Crystal; Symmetry; Case; Theory; Remark; Result; observed
cubic Li2AuCd; Fm-3m; Ag incorporated on the Cd sublattice, 1 in every 8 substituted; AM05; doubtful: it includes the strain energy of another functional's geometry; substitution energy 0.14 eV; -
tetragonal boron thiophosphate (BPS4); I-4; -; PW91; -; theoretical band gap 2.50 eV; BPS4 (alloy, Ibam): band gap 3.3 eV (UV-vis-NIR spectroscopy)
tetragonal LaIrGe3; I4mm; In incorporated on the Ge sublattice (5-fold site), 1 in every 15 substituted; r2SCAN; -; substitution energy 0.62 eV; -
Al4B2As3Sb3; P3m1; neutral Cu interstitial, 36-atom cell; PBE; -; theoretical gap between filled and empty levels 0.000 eV; -
MgCd2ZnS2O2; Amm2; Cl substituting for S (next to 2 Zn), 1 in 8; r2SCAN; doubtful: it includes the strain energy of another functional's geometry; substitution energy 0.53 eV; -
Mg3Cd2Zn3Se8; Cmm2; neutral Mg-on-Cd antisite (site 1 of 2), 32-atom cell; mBJ; -; "theoretical widest gap near the Fermi level 2.989 eV; theoretical gap between filled and empty levels 2.989 eV"; -
MgMnZn2Cl8; -; sheet; PBE+U; doubtful: it includes the strain energy of another functional's geometry; energy of mixing from MnZnCl4 and MgZnCl4 as such sheets 0.277 meV/atom; -
calcium molybdate (CaMoO4); -; (001)-cut slab, roughly 8 Å in thickness, outermost O sites occupied by Se; LDA; -; ionization energy 5.93 eV; -